Within r2SCAN, osmium tetrafluoride (OsF4) (Fdd2) is found to have a calculated band-gap energy of 0.28 eV. GeOS2Sr (P2_12_12_1) was studied in HSE06, where its calculated band-gap energy equals 4.39 eV. As measured, GeOS2Sr (P212121) has a band gap of 3.9 eV (298 K, UV-vis diffuse reflectance). O4VW (C2/m) was studied in r2SCAN+rVV10, where its calculated band-gap energy equals 0.00 eV. Tl2Cd3Te4 (P42/nnm) was studied in r2SCAN+rVV10, where its calculated band-gap energy equals 0.71 eV. delta-aluminum hydroxide was studied in GW (G0W0 from r2SCAN), where its calculated band-gap energy equals 9.66 eV. Within r2SCAN+U, calcium manganese pyrophosphate (CaMnP2O7) (P-1) is found to have a calculated band-gap energy of 4.76 eV. Within r2SCAN+D4, ClH4I3O2 (Pm) is found to have a calculated band-gap energy of 2.23 eV. Within HSE06, La2BiTeI (R3m) is found to have a calculated band-gap energy of 1.44 eV. Os3P2Y (P6/mmm) was studied in r2SCAN, where its calculated band-gap energy equals 0.00 eV. Within r2SCAN, GaPtRhSiTh (Cmme) (nonmagnetic calculation) is found to have a calculated band-gap energy of 0.00 eV. Within r2SCAN+rVV10, silver antimony telluride (AgSbTe2) (Fd-3m) is found to have a calculated band-gap energy of 0.00 eV. Experimentally, AgSbTe2 (alloy, Fm-3m) has a band gap of 0.3 eV (optical reflectance). Within HSE06, CsPaTe3 (Pm-3m) is found to have a calculated band-gap energy of 0.83 eV.